Simulation summary

We ran r²SCAN on the (011) surface of VHgAgO4 (P21/c, monoclinic) and found that its surface energy per unit area is 0.50 J/m2.

When Sc2Mg3GeS4 (C2/m, monoclinic) is calculated with HSE, the theoretical smallest direct gap is 0.75 eV and the theoretical band gap in the presence of spin-orbit coupling is 0.74 eV.

We ran r2SCAN+rVV10 on Mg3CdB16 (Pm) and found that its E_form is -0.08 eV/atom.

When BiLi7Se2 (I4/mmm, tetragonal) is calculated with r²SCAN, the shear modulus is 27 GPa and the Young's modulus is 64 GPa.

When BiAu3Pt2Pd4 (Imm2, orthorhombic) is calculated with r2SCAN+rVV10, the crystal density is 16.36 g/cm^3, the energy above the lowest-energy combination of other phases is 32 meV/atom, the cohesive energy Ec is 4.52 eV/atom and the DOS at the Fermi level is 0.42 per eV per atom.

When LiBaAl3N4 (P42/m) is calculated with r²SCAN, the incompressibility is 138 GPa.

We ran r²SCAN on W3HfScC5 (P3m1, trigonal) and found that its atomic volume is 11.0 Å^3/atom.

We ran r²SCAN on the (211) surface of ZrMnAl (Imma) and found that its work function is 3.92 eV.

We ran rev-vdW-DF2 on Sr4Nd4Ga3AlO16 (P1) and found that its E_form is -2.97 eV/atom.

We ran r²SCAN on CaNaSbO4 (Pnma, orthorhombic) and found that its STH level depth is 1.85 eV and its hole self-trapping energy is 0.67 eV.

When the (151) surface of SnAcGe (Cmcm, orthorhombic) is calculated with DFT-LDA, the surface energy per unit area is 0.73 J/m2.

When the (100) surface of Hf2ScCd2NaS8 (P2221, orthorhombic) is calculated with r2SCAN+rVV10 (remark: may be polar), the surface energy per unit area is 0.67 J/m2.

We ran r²SCAN on KAlW2O8 (P-3m1) and found that its magnetic moment per atom is 0.00 μ_B/atom.

When Li3YI6 (C2) is calculated with r²SCAN, the magnetic moment per atom is 0.00 μ_B/atom.

We ran HSE on Yb4SiTe2 (I-42d, tetragonal) and found that its theoretical bandgap energy is 1.16 eV.

Experiment gives CaTe (Fm-3m) a volume of 31.93 Å³/atom (diffraction). When CaTe (P63/mmc, hexagonal) is calculated with r2SCAN+rVV10, the atomic volume is 32.3 Å^3/atom.

We ran r²SCAN on Pt44La15B16 (I4/mmm, tetragonal) and found that its crystal density is 14.34 g/cm^3, its energy above the lowest-energy combination of other phases is 24 meV/atom, its cohesive energy Ec is 6.39 eV/atom and its DOS at the Fermi level is 0.21 per eV per atom.

When AlGa2ScCa4O10 (P21/c, monoclinic) is calculated with GGA-PBEsol, the crystal density is 4.01 g/cm^3 and the energy above the lowest-energy combination of other phases is 20 meV/atom.

When CaYNiGa3 (I-4m2) is calculated with GGA-PBEsol, the crystal density is 5.51 g/cm^3, the energy above the lowest-energy combination of other phases is 21 meV/atom and the DOS at the Fermi level is 0.60 per eV per atom.

We ran r2SCAN+rVV10 on RuMg2Ca3O3 (P4/mmm, tetragonal) and found that its shear modulus is 66 GPa and its Young's modulus is 165 GPa.

We ran r²SCAN on GaNi4Si7 (Cm, monoclinic) and found that its incompressibility is 164 GPa.

When the H interstitial (H_i) in Pd3NiS4 (P42/m, tetragonal) is calculated with a hydrogen-like model (on r2SCAN's band mass) (remark: a hydrogen-like estimate), the donor depth below Ec is 0.02 eV and the ionization energy of the deepest defect level, measured from the nearer band edge is 0.02 eV.

When Cs6Sb2Se7 (P-1, triclinic) is calculated with HSE06+D3, the atomic volume is 39.3 Å^3/atom.

We ran LAK on HfSc2N3 (P4/nmm, tetragonal) and found that its atomic volume is 11.7 Å^3/atom.

When Nb6I13F (C2221, orthorhombic) is calculated with r2SCAN+rVV10, the crystal density is 5.35 g/cm^3, the energy above the lowest-energy combination of other phases is 33 meV/atom and the cohesive energy Ec is 3.79 eV/atom.

We ran r²SCAN on CoN (P42/mnm, tetragonal) and found that its incompressibility is 172 GPa.

When the (102) surface of Hf2Te3 (P-4m2) is calculated with rev-vdW-DF2, the surface energy per unit area is 0.41 J/m2.

We ran r²SCAN on Ru4TiHf2Ca (R-3m, rhombohedral) and found that its E_form is -0.50 eV/atom.

When Li16Ni4SiO32P7 (P1, triclinic) is calculated with r2SCAN+U, the incompressibility is 53 GPa.

When AlBeScC2 (P3m1, trigonal) is calculated with r²SCAN, the magnetic moment per atom is 0.00 μ_B/atom.

When PdLu6Ge2Si8 (Pmm2, orthorhombic) (pH: 7) is calculated with a Pourbaix diagram (r2SCAN, with tabulated energies of ions and oxides), the ΔG_pbx (pH 7, 0 V) is 3.46 eV/atom, the atomic fraction lost to dissolution or gas evolution at pH 7 and 0 V (excluding O and H) is 91 % and the PBR based on oxygen-containing solid products (pH 7, 0 V) is 0.0.

As measured, Al2MgC2 (P-3m1) has a volume of 11.49 Å³/atom (298 K, diffraction). We ran r²SCAN on T2-Al2MgC2 and found that its atomic volume is 11.4 Å^3/atom.